Simulation summary

Compound	Space group	Case	observed	Theory	Remark	Result
LaTa2Fe3	P4/mmm, tetragonal	ferromagnetic (110) sheets with alternating magnetization	-	DFT-PBEsol	-	near-Fermi-level density of states (DOS, window half-width ≈ 0.4 eV) 0.900 states/eV per atom; maximum site-projected spin moment 0.000 μ_B; E − E_FM (reference started ferromagnetic) -2.07 meV per Fe atom
ZrPt3S8	P-3m1	-	-	v2-sregTM	doubtful: the gap is so narrow that the bands may be inverted	direction-averaged hole mass m_h (harmonic mean) 1.451 m₀
UCoGa	P-62m, hexagonal	+0.8% equibiaxial strain in (0001)	unstrained UCoGa (P-62m): saturation moment per atom 0.2167 μB (spontaneous magnetization)	TM	-	net magnetic moment μ 0.45 Bohr magnetons per atom
Sc5Pt4Mg	P4/mmm, tetragonal	-	-	DFT-PBEsol	-	near-Fermi-level density of states (DOS, window half-width ≈ 0.2 eV) 0.664 states/eV per atom